Computed values

ordered AlAs$_{0.5}$Sb$_{0.5}$ [R3m, no. 160] (uniaxial strain ε = +0.5% along [11$\bar{2}$0]) was studied in CAM-B3LYP, where its calculated E$_{g}$ (direct) equals 3.763 eV. monoclinic HfO2 [P21/c] (-2% biaxial strain in the (010) plane) was studied in DFT-HSE06, where its calculated E$_{g}$ (direct) equals 5.893 eV. When unstrained HfO2 (monoclinic, P21/c) is measured, the smallest direct gap is 5.61 eV (powder, 300 K, diffuse reflectance). Within TPSSh, zinc blende ZnS [F$\bar{4}$3m, no. 216] (+1.5% shear, axes [110] and [001]) is found to have a calculated E$_{g}$ (direct) of 3.028 eV. In experiments on unstrained ZnS (β, F-43m), the band gap is 3.54 eV (300 K). Within DFT-HSE06, ZnBaAsH [P4/nmm, no. 129] is found to have a calculated E$_{g}$ (direct) of 0.959 eV, a hole eff. mass (directional harmonic avg.) of 0.678 m_e, a Hill shear modulus of 28.43 GPa, a Young's modulus E in the Hill approximation of 70.25 GPa, a c$_{11}$ of 101.6 GPa and a c$_{12}$ of 18.04 GPa. AlYCO [R$\bar{3}$m, no. 166] was studied in WC, where its calculated E$_{g}$ (direct) equals 1.049 eV. Within DFT-r2SCAN, CaMgO$_{2}$ [R$\bar{3}$m, no. 166] (in the unit cell of MgCdO$_{2}$) is found to have a calculated E$_{g}$ (direct) of 5.448 eV. AgKSe [P4/nmm, no. 129] (+1.8% shear, axes [001] and [110]) was studied in r2SCAN+D3(BJ), where its calculated E$_{g}$ (direct) equals 0.985 eV. AlAuTi [F$\bar{4}$3m, no. 216] (in the unit cell of HfAuAl) was studied in DD-r2SCANH, where its calculated E$_{g}$ (direct) equals 1.071 eV. Within r2SCAN0, NbYO$_{4}$ [Cmmm, no. 65] is found to have a calculated E$_{g}$ (direct) of 5.125 eV. As measured, NbYO4 (C2/c) has an optical gap of 4.4 eV (luminescence excitation spectrum). YFI$_{2}$ [P6$_{3}$/mmc, no. 194] (+3% (11$\bar{2}$0) biaxial strain, out-of-plane dimension fixed) was studied in DFT (LDA), where its calculated E$_{g}$ (direct) equals 2.520 eV. ceria (CeO2) [Fm-3m] was studied in revTPSS, where its calculated E$_{g}$ (direct) equals 2.083 eV. Experiment gives it a smallest direct gap of 3.27 eV (cubic fluorite, powder, UV-vis absorption). wolframite-type NbScO$_{4}$ (+3% (001) biaxial strain, out-of-plane dimension fixed) was studied in r2SCAN0, where its calculated E$_{g}$ (direct) equals 6.070 eV. In experiments on NbScO4 (P2/c), the optical gap is 4.8 eV (from a fit with excitons, not a Tauc plot, at room temperature, by diffuse reflectance, on a powder). ordered Rb$_{0.5}$Li$_{0.5}$GaS$_{2}$ [I$\bar{4}$, no. 82] was studied in DFT-HSE06, where its calculated E$_{g}$ (direct) equals 3.544 eV. Within rev-vdW-DF2, ZnTeO4 [P2/c] is found to have a calculated E$_{g}$ (direct) of 1.385 eV. wurtzite BeTe (+2.4% (0001) biaxial strain, out-of-plane dimension fixed) was studied in PBEsol+D3, where its calculated E$_{g}$ (direct) equals 2.531 eV. In the lab, unstrained BeTe (F-43m) shows a smallest direct gap of 4.1 eV (298 K). GeZr2O6 [Cm] (on the lattice of HfZr2O6) was studied in TASK, where its calculated E$_{g}$ (direct) equals 3.622 eV. La2ZnNiO6 [R-3] was studied in DD-r2SCANH, where its calculated E$_{g}$ (direct) equals 2.727 eV. SnSrS$_{3}$ [Pnma, no. 62] (in the unit cell of CaSnS$_{3}$) was studied in DFT-HSE06, where its calculated E$_{g}$ (direct) equals 1.740 eV. Mg3CdO4 [P4/nmm] was studied in DFT-HSE06, where its calculated E$_{g}$ (direct) equals 4.250 eV. anti-ReO3 Cu$_{3}$N (ε$_{biax}$ = +2.4% in the (110) plane) was studied in DFT-r2SCAN, where its calculated E$_{g}$ (direct) equals 0.645 eV. When Cu3N (Pm-3m) is measured, the smallest direct gap is 1.79 eV (direct Tauc gap, N-rich film sputtered in pure N2 at 3.5 Pa, surface oxidised, transmission). kesterite Cu2ZnSnSe4 [I-4] (at 6 GPa) was studied in HISS+SOC, where its calculated E$_{g}$ (direct) equals 1.283 eV. Measurements on Cu2ZnSnSe4 (kesterite, I-4) at ambient pressure find a band gap of 1.0 eV (approximate value). Within rMS-RPBEl, Sn$_{3}$HfO$_{8}$ [P$\bar{4}$m2, no. 115] (uniaxial strain ε = -1% along [001]) is found to have a calculated E$_{g}$ (direct) of 2.641 eV. SrOBr [C2/m, no. 12] (pressurized to 1.5 GPa) was studied in HISS, where its calculated E$_{g}$ (direct) equals 5.629 eV. BiIn$_{2}$LiI$_{6}$ [R3, no. 146] was studied in HISS, where its calculated E$_{g}$ (direct) equals 2.449 eV, its hole eff. mass (directional harmonic avg.) equals 0.754 m_e, its Hill shear modulus equals 4.43 GPa, its Young's modulus E in the Hill approximation equals 11.33 GPa, its c$_{11}$ equals 17.24 GPa and its c$_{12}$ equals 7.96 GPa. HfMg$_{2}$O$_{4}$ [C2/m, no. 12] was studied in WC, where its calculated E$_{g}$ (direct) equals 3.808 eV. PdTlRbF$_{3}$Br [Pm, no. 6] (ε$_{biax}$ = -1% in the (001) plane) was studied in GW (G0W0 from HSE06), where its calculated E$_{g}$ (direct) equals 4.798 eV. Within DFT (LDA), V$_{2}$ScLuO$_{8}$ [I$\bar{4}$m2, no. 119] is found to have a calculated E$_{g}$ (direct) of 2.691 eV. Within DD-r2SCANH, HfCs$_{2}$F$_{6}$ [P$\bar{3}$m1, no. 164] is found to have a calculated E$_{g}$ (direct) of 12.85 eV. CaMg2NAs [P4/mmm] was studied in DFT-HSE06, where its calculated E$_{g}$ (direct) equals 0.615 eV and its median photon energy of the optical transitions equals 4.557 eV. Within GW (G0W0 from HSE06), Cu2InScO4 [C2/m] is found to have a calculated E$_{g}$ (direct) of 3.136 eV. Within DFT-PBEsol, ordered AlAs$_{0.25}$Sb$_{0.75}$ [I$\bar{4}$2m, no. 121] is found to have a calculated E$_{g}$ (direct) of 0.982 eV. ordered Ga$_{0.8}$Al$_{0.2}$Sb$_{0.6}$As$_{0.4}$ [Imm2, no. 44] was studied in HSEsol, where its calculated E$_{g}$ (direct) equals 0.928 eV.